DFT results

DFT (PBEsol) gives Al3Ga3In2As8 (P3m1, No. 156) (-2.4% biaxial strain in the (10-10) plane) an atomic volume of 23.5 Å^3/atom.

r2SCAN+D3(BJ) predicts that Cu3Au-type Ir3Ta has a N(E) within ~0.2 eV of E_F of 0.311 states/eV per atom and an average band velocity magnitude at E_F of 6.677 10⁵ m/s.

optB88-vdW gives Sn2Pb4S3Se3 (Cm, No. 8) (-1.5% biaxial strain in the (100) plane, other dimensions held) a computed minimum direct band gap of 0.416 eV.

rev-vdW-DF2 predicts that 1T-VTe2 (P-3m1) (-0.5% uniaxial strain along [0001]) has an average lateral strain of 0.105 %.

DFT (PBEsol) gives RuCr3Mo2Mn2 (Pmmm, No. 47) (at 3 GPa) (remark: doubtful) a longest Mn bond length in the first coordination shell of 2.957 Å and a ΔV/V of -1.600 %.

DFT (PBEsol) predicts that PbZr2P (P63/mmc, No. 194) (-0.5% biaxial strain in the (10-10) plane) has an elastic strain energy of 0.231 meV per atom and a mean biaxial stress (tension positive) of -0.438 GPa.

DFT (PBEsol) gives Bi2In3Cu2 (C2/m, No. 12) an atomic volume of 22.7 Å^3/atom.

r2SCAN meta-GGA predicts that Sn6AuPt (R-3, No. 148) has a ΔE_f of -0.10 eV per atom.

DFT (PBEsol) gives MnGaAl3 (Imma) (spins alternating (110) planes) a D_calc of 4.516 g/cc and an avg. NN distance r_NN of 2.433 Å.

r2SCAN meta-GGA predicts that thortveitite (Sc2Si2O7) (C2/m) has a ΔE_f of -3.48 eV per atom.

DFT (PBEsol) predicts that In2Au2Sr (P4/nmm, No. 129) has a min. optical phonon freq. at Γ (imag. as negative) of -30.25 cm^-1.

PBEsol+DMFT predicts that AlMn2TaB4 (Pmmm, No. 47) has a computed band-gap energy of 0.00 eV.

rVV10 gives Pt2VSSe5 (P3m1, No. 156) an elastic constant C13 of 32.40 GPa, an elastic constant C33 of 47.77 GPa, an elastic constant C44 of 21.73 GPa, a largest single-site spin moment (m_max) of 1.466 μ_B and a VRH Poisson's ratio of 0.302.

MACE-MPA-0+D3(BJ) (machine-learned potential) predicts that LiSbS2 (Pnma, No. 62) has a Hill-averaged shear modulus G_H of 12.94 GPa, a Hill Young's modulus E_H of 34.88 GPa, a VRH Poisson's ratio of 0.348, a longitudinal wave velocity of the polycrystalline aggregate of 3.844 km/s, a shear sound speed (polycrystalline) of 1.858 km/s and an elastic Debye temperature θ_D of 224.1 K.

HSE06 hybrid DFT predicts that AuTa5 (C2/m, No. 12) has a N(E) within ~0.2 eV of E_F of 0.581 states/eV per atom.

DFT (PBEsol) predicts that 6H-Ta2Ba4O9 (P63/m, No. 176) has an atomic volume of 17.5 Å^3/atom. As measured, it has a volume of 17.83 Å³/atom (diffraction).